Calculated properties

According to evGW0 from r²SCAN, Li<sub>4</sub>GeO<sub>3</sub>(O<sub>2</sub>) (No. 31) has an evGW0 direct band gap of 4.90 eV. At the r²SCAN level, UHTe (No. 129) shows a ρ of 9.78 g/cc, an energy relative to competing phases of 22 meV/atom, a cohesion energy of 4.29 eV per atom and a DOS at E<sub>F</sub> of 0.13 per eV per atom. According to r²SCAN, MgZrGe (No. 129) has a net magnetic moment μ of 0.0 μB per atom. According to r²SCAN+rVV10, chromium sulfide bromide (No. 59) has a ρ of 4.09 g/cc, an energy relative to competing phases of -3 meV/atom and a cohesion energy of 3.84 eV per atom. Measurements on it find a density of 4.099 g/cm³ (single crystal, 294 K, X-ray density, single-crystal X-ray diffraction). According to HSE06, TiV(BO<sub>3</sub>)<sub>2</sub> (No. 148) has a calculated E<sub>g</sub> of 1.4 eV. At the r²SCAN+U level, Ca<sub>5</sub>Fe<sub>3</sub>O<sub>8</sub> (No. 22) shows a cell volume per atom of 12 A^3/atom. At the HSE06 level, delafossite AgCoO2 (R-3m) shows a calculated E<sub>g</sub> (direct) of 3.51 eV. At the r²SCAN level, Lu<sub>3</sub>SnC (No. 221) shows a modulus of elasticity in shear of 77 GPa and a modulus of elasticity in tension of 184 GPa. At the r²SCAN level, Mn<sub>3</sub>Ni<sub>2</sub>Ga (No. 47) shows a cell volume per atom of 13 A^3/atom. According to r²SCAN, bismuth trifluoride (No. 221) has a cell volume per atom of 23 A^3/atom. As measured, BiF3 (Fm-3m) has a volume of 12.09 Å³/atom (295 K, diffraction). At the HSEsol level, Na<sub>3</sub>Bi<sub>2</sub>(PO<sub>4</sub>)<sub>3</sub> (No. 176) shows a cell volume per atom of 14 A^3/atom. According to DD-r²SCANH with spin-orbit coupling, rubidium hexafluorohafnate (No. 164) has a calculated E<sub>g</sub> of 13.2 eV. According to r²SCAN, Li2La2Si3 (Cmcm) has a net magnetic moment μ of 0.0 μB per atom. According to r²SCAN, Ba<sub>2</sub>FePtO<sub>6</sub> (No. 166) has a largest atomic magnetic moment of 3.79 μB, a spontaneous magnetization of 0.00 T and an energetic preference for ferromagnetism over the lowest-lying alternative ordering of -4 meV per magnetic atom. According to r²SCAN, CaMnGa<sub>2</sub>Si (No. 129) has a net magnetic moment μ of 0.0 μB per atom. According to r²SCAN+U, MnAgF₅ (P1̄, No. 2) has a formation energy from the elements of -2.2 eV per atom. At the r²SCAN level, Pa<sub>2</sub>Ru<sub>3</sub>Os<sub>3</sub>B<sub>4</sub> (No. 191) shows a cell volume per atom of 13 A^3/atom. According to r²SCAN+U+rVV10, Cs<sub>3</sub>FeCl<sub>2</sub>F<sub>4</sub> (No. 123) has a calculated E<sub>g</sub> of 1.8 eV. According to GGA-PBE, BaCu<sub>8</sub>P<sub>4</sub> (No. 87) has a cell volume per atom of 16 A^3/atom. In experiments on it, the volume is 15.49 Å³/atom (diffraction). According to r²SCAN+U, Li<sub>5</sub>Ti<sub>3</sub>O<sub>8</sub> (No. 10) has a ρ of 3.56 g/cc and an energy relative to competing phases of 6 meV/atom. According to G₀W₀@r²SCAN, rubidium bromate (No. 160) has a calculated direct–fundamental quasiparticle gap difference (G₀W₀, electron–hole interaction neglected) of 0.00 eV. At the r²SCAN level, SrHg<sub>2</sub> (No. 74) shows a formation energy from the elements of -0.6 eV per atom. At the r²SCAN, with a core hole level, Li2RhCdIn (R-3m) (element: Rh) shows a mean Rh 3d5/2 core-level binding energy from core-hole calculations of 306.25 eV and a site-to-site spread in Rh 3d5/2 binding energy (max − min) of 0.47 eV. At the r²SCAN level, zinc tungstate (No. 13) shows a K<sub>0</sub> of 161 GPa. In the lab, it shows a bulk modulus of 145 GPa (wolframite, powder, high-pressure x-ray diffraction). At the HSE06 level, CsRbCrO<sub>4</sub> (No. 12) shows a calculated E<sub>g</sub> (direct) of 4.61 eV. According to r²SCAN, LaNi2H7 (P6/mmm) has a formation energy from the elements of -0.3 eV per atom. According to r²SCAN+rVV10, TiTeI (No. 12) has a cell volume per atom of 30 A^3/atom. At the r²SCAN+rVV10 level, CsAu<sub>2</sub>N (No. 227) shows a cell volume per atom of 26 A^3/atom. At the r²SCAN level, Gd<sub>3</sub>Al<sub>11</sub> (No. 71) shows a formation energy from the elements of -0.4 eV per atom. According to optB86b-vdW, Ba2SbI (R-3m) has a ΔE for release of solid I of 2.83 eV per I atom. According to GGA-PBE, MgRu<sub>2</sub>P<sub>2</sub> (No. 139) has a formation energy from the elements of -0.7 eV per atom. At the r²SCAN+rVV10 level, lithium tetraiodoaluminate (No. 112) shows a cell volume per atom of 38 A^3/atom.